Simulation summary

Calculations on La2ScAlO6 (space group P4/mmm) (at 10 GPa) with SevenNet-l3i5 (machine-learned potential) yield a volume of 11.6 Å³/atom.
With SevenNet-0 (machine-learned potential), we obtain for FeCr2S4 (space group Fd-3m) (P = 5 GPa) a volume of 15.3 Å³/atom. In experiments on FeCr2S4 (Fd-3m) at ambient pressure, the volume is 17.83 Å³/atom (diffraction).